Q: What does hybrid DFT (HSE06) give for a PdScSi(11-20) slab (space group P-6m2) (8.4 Å film) (remark: doubtful: it includes the strain energy of another functional's geometry)?
A: The surface energy per unit area is 1.76 J/m^2.

Task: estimate the vdW-DF2 result for C substituting for N (next to 1 Si) in HfGe4SiN8 (space group R3m) (1 in 32) (remark: doubtful: it includes the strain energy of another functional's geometry).
Answer: substitution energy 2.72 eV

Task: estimate the DFT (r2SCAN) result for HfAgCuRb2Te4 (space group C222).
Answer: Voigt–Reuss–Hill shear modulus 12.36 GPa, isotropic Young's modulus in the Voigt–Reuss–Hill (VRH) scheme 31.32 GPa, ΔE_mix vs. C222 Rb2Cu2HfTe4 and C222 Rb2Ag2HfTe4 -2.108 meV atom⁻¹, ν_VRH 0.267, polycrystalline P-wave velocity 2.625 km/s and S-wave velocity of the polycrystalline material 1.480 km/s

Q: What does vdW-DF3-opt1 give for a HgK2GeSe4(100) slab (space group I-42m) (15.9 Å film)?
A: The ionization potential is 5.61 eV.

Q: What does MACE-MPA-0 (machine-learned potential) give for Co2Sb2TeS (space group P21)?
A: The Voigt–Reuss–Hill shear modulus is 52.51 GPa, the isotropic Young's modulus in the Voigt–Reuss–Hill (VRH) scheme is 134.3 GPa, the highest zone-center phonon frequency of the computed cell is 290.3 1/cm, the ΔE_mix vs. P21/c CoSbS and P21/c CoSbTe is 65.95 meV atom⁻¹, the ν_VRH is 0.279 and the polycrystalline P-wave velocity is 4.776 km/s.

Task: estimate the hybrid DFT (HSE06) result for AgLi2KI4 (space group Aem2).
Answer: calculated E_gap 3.97 eV

Q: What does DFT (LDA) give for a free-standing 2D crystal of GeSe (germanium monoselenide) (space group R-3m) (1 layer) (remark: doubtful)?
A: The EA is 3.45 eV.
Experiment gives GeSe (Pnma) an electron affinity of 4.27 eV (ionisation energy less the band gap).

Task: estimate the DFT (PBEsol) result for Zn-site Ga in LiNbO3-type zinc metagermanate (space group R3c) (1 in 8).
Answer: substitution energy 0.16 eV

Task: estimate the SevenNet-0 (machine-learned potential) result for a neutral vacancy on the Ru sublattice in PdRuZr4 (space group P4/mmm) (24-atom cell, from the pure elements).
Answer: formation enthalpy 2.04 eV

Task: estimate the r²SCAN+SOC result for Ti-site Hf in Mo2Ti (space group I4/mmm) (1 in 9).
Answer: density of states within about 0.4 eV of the Fermi energy 0.850 states/eV per atom

Q: What does hybrid DFT (HSE06) give for the (100) surface of SrRu2SiP (space group I4mm) (4.1 Å film)?
A: The density of states within about 0.2 eV of the Fermi energy is 0.426 states/eV per atom.

Q: What does DFT (r2SCAN) give for ScVF6 (space group Fm-3m) (remark: doubtful: the cells may be in different spin or electronic states, so their differences needn't come from the stated change)?
A: The density of states within about 0.4 eV of the Fermi energy is 0.501 states/eV per atom.

Task: estimate the r²SCAN+rVV10 result for a free-standing 2D crystal of V2O5 (vanadia) (space group P21/c) (1 layer) (remark: doubtful: it includes the strain energy of another functional's geometry).
Answer: ΔH_f -2.32 eV/atom

Task: estimate the DFT (LDA) result for a PdCs2H2(001) slab (space group Pnnm) (10.8 Å film).
Answer: EA 1.50 eV

Task: estimate the DFT (r2SCAN) result for a ZnFe(101) slab (space group P4/mmm) (10.5 Å film) (remark: doubtful: it includes the strain energy of another functional's geometry).
Answer: surface energy per unit area 1.72 J/m^2

Q: What does PBEsol+DMFT give for vanadium-site Pd in VTi2O6 (space group C222) (1 in 4)?
A: The largest long-lived d-shell local moment in the paramagnetic state is 0.883 μ_B and the highest instantaneous on-site magnetic moment of the d electrons is 1.567 μ_B.